Computed values

## chalcopyrite MgSiAs2, (001) biaxial strain, ε = -3%
LDA results
energy relative to the unstrained cell: 9.429 meV/atom
mean in-plane stress, positive in tension: -2.266 GPa

## NbFe2 [I4/mmm, no. 139]
PBEsol results
lowest optical phonon at the zone centre (negative if imaginary): 196.7 cm⁻¹

## chalcopyrite CuInS2 [I-42d, no. 122]
HSE06 results
calculated band gap: 1.23 eV
measured: band gap 1.55 eV (chalcopyrite, single crystal, 4.2 K, photoluminescence)

## CdSbBr [P2_1/m, no. 11], at the lattice parameters of CdSbI
optB88-vdW results
remark: doubtful: differences from other cells or methods may come from unequal k-meshes, smearings or other settings
lowest optical phonon at the zone centre (negative if imaginary): 17.96 cm⁻¹